DFT results

r²SCAN run on tetragonal scandium iridium gallium silicide (Sc2Ir5GaSi2) in P4/mbm finished: ω_max(Γ) without LO-TO splitting = 474 cm^-1, lowest optic-mode frequency ω_opt,min = 79 cm^-1, vibrational frequency of scandium moving in phase with its own copies = 212 cm^-1
r²SCAN run on tetragonal Ba-Zn-Sn compound BaZn2Sn2 in P4/nmm finished: ω_max(Γ) without LO-TO splitting = 182 cm^-1, lowest optic-mode frequency ω_opt,min = 13 cm^-1, vibrational frequency of barium moving in phase with its own copies = 80 cm^-1
r²SCAN run on trigonal KNaSO4 in P3m1 finished: ω_max(Γ) without LO-TO splitting = 1223 cm^-1
r²SCAN run on tetragonal Li-Y-Rh compound Li2YRh2 in I4/mmm finished: ω_max(Γ) without LO-TO splitting = 464 cm^-1, lowest optic-mode frequency ω_opt,min = 71 cm^-1, phonon ω_rms = 235 cm^-1
r²SCAN run on rhombohedral calcium magnesium tungsten oxide (Ca2MgWO6) in R-3 finished: ω_max(Γ) without LO-TO splitting = 854 cm^-1 [expt.: Ca2MgWO6 (P21/c): highest zone-centre phonon 836 cm⁻¹ (powder, Raman)]
r2SCAN+rVV10 run on orthorhombic K2BrClF2 in Cmcm finished: ω_max(Γ) without LO-TO splitting = 343 cm^-1, wavenumber of the most intense Raman band in the 120–400 cm⁻¹ region = 343 cm^-1, absolute Raman efficiency of the dominant line in the 120–400 cm⁻¹ window = 699.5 10⁻⁹ per cm and steradian, differential Raman cross-section per unit volume summed over all non-LO lines between 120 and 400 cm⁻¹ = 1031.6 10⁻⁹ per cm and steradian, peak area of the strongest Raman mode in the 120–400 cm⁻¹ region normalized to the area of the entire spectrum = 51 %
r2SCAN+rVV10 run on trigonal strontium zinc arsenide (SrZn2As2) in P-3m1 finished: ω_max(Γ) without LO-TO splitting = 198 cm^-1
r²SCAN run on rhombohedral indium phosphide (InP3) in R-3m finished: ω_max(Γ) without LO-TO splitting = 433 cm^-1, lowest optic-mode frequency ω_opt,min = 76 cm^-1, phonon ω_rms = 271 cm^-1